DFT results

[revTPSS] Ruddlesden–Popper Sr3Ti2O7 [I4/mmm, tetragonal]: V/N = 13.0 A^3/atom; vs lab value: volume 12.92 Å³/atom (diffraction)
[PBEsol] zinc-blende CuCl [F-43m, cubic]: V/N = 18.6 A^3/atom; vs lab value: volume 19.90 Å³/atom (diffraction)
[BEEF-vdW] YCd4O(BO3)3 [Cm]: formation enthalpy = -2.05 eV atom⁻¹
[r2SCANh] Na2SiO3 [Cmc2_1, orthorhombic]: formation enthalpy = -2.57 eV atom⁻¹; vs lab value: formation enthalpy -1554.9 kJ/mol (298 K)
[RPBE] delafossite AgInO2 [R-3m, rhombohedral]: V/N = 15.9 A^3/atom; vs lab value: volume 14.63 Å³/atom (diffraction)
[revPBE+D3] Sn4As3 [R-3m, rhombohedral] (remark: the same as without the splitting, since it is a metal in revPBE+D3): highest vibrational frequency at Γ including longitudinal-transverse optical splitting = 170 cm^-1
[vdW-DF-cx] Ba2BiInSe5 [Cmc21]: a = 4.319 angstrom, b lattice parameter = 18.970 angstrom, c lattice constant = 13.086 angstrom; vs lab value: a = 4.328, b = 19.117, c = 13.181 Å (293 K, diffraction, on the paper's own axes)
[revPBE] NiAs-type MnAs: magnetic moment per atom = 1.56 μ_B/atom; vs lab value: saturation moment per atom 1.725 μB (hexagonal NiAs-type, 4.2 K)
[QSGW] Li2SiO3 [Cmc2_1, orthorhombic], with r2SCAN cell and atomic positions: theoretical Eg (direct) = 11.01 eV
[r2SCAN0] B2 ZrCo: a = 3.253 angstrom; vs lab value: a = 3.197 Å (B2)
[B3LYP] CsGdCdSe3 [Cmcm]: V/N = 35.0 A^3/atom; vs lab value: volume 31.48 Å³/atom (153 K, diffraction)
[PBEsol] Mn3Ta2O8 [I4_1/a, tetragonal]: V/N = 11.7 A^3/atom; vs lab value: volume 11.81 Å³/atom (100 K, diffraction)
[HSE06+D3] layered perovskite Nd2Ti2O7 (remark: 4f levels left out): theoretical Eg = 4.59 eV
[AM05] Ba6SbB3S12 [P2_1/c, monoclinic]: a = 12.859 angstrom, b lattice parameter = 21.016 angstrom, c lattice constant = 8.391 angstrom, β = 101.78 °
[PBE+D3] Sr2CuO2Br2 [I4/mmm]: Cu spin moment = 0.00 μB
[r2SCAN-L] Cr3C2 [Pnma]: a = 5.477 angstrom, b lattice parameter = 2.794 angstrom, c lattice constant = 11.425 angstrom; vs lab value: a = 5.553 Å (on the paper's own axes)
[optB86b-vdW] orthorhombic CsPbBr3 [Pnma] (remark: it relaxed far from the starting structure): formation enthalpy = -1.33 eV atom⁻¹
[HSE06] Na2IrO3 [C2/m, monoclinic] (remark: the highest of several in any direction): ωLO(Γ) = 623 cm^-1
[PBEsol, harmonic, on the crystal relaxed again in that] KNb3O8 [Cmcm, orthorhombic]: highest vibrational frequency at Γ including longitudinal-transverse optical splitting = 983 cm^-1
[PBE] delafossite CuGaO2 [R-3m]: highest vibrational frequency at Γ including longitudinal-transverse optical splitting = 705 cm^-1
[vdW-DF-cx] chalcopyrite CuInS2 [I-42d, tetragonal]: formation enthalpy = -0.50 eV atom⁻¹; vs lab value: formation enthalpy -222 kJ/mol, or -0.574 eV per atom (give or take 0.034, from 902 to 1,110 K, by Knudsen-cell mass spectrometry)
[r2SCAN0] PtCu3 [Pm-3m, cubic]: a = 3.686 angstrom; vs lab value: a = 3.68 Å (cP4)
[r²SCAN] GdNi [Cmcm, orthorhombic]: energy of cohesion = 4.64 eV atom⁻¹
[HSEsol] BaMnF4 [Cmc2_1, orthorhombic]: isotropic modulus of rigidity = 24.8 GPa, E (polycrystalline average) = 65.4 GPa, Poisson's ratio of a randomly oriented polycrystal = 0.320, C11 = 148 GPa, C12 = 40.5 GPa, C13 = 62.3 GPa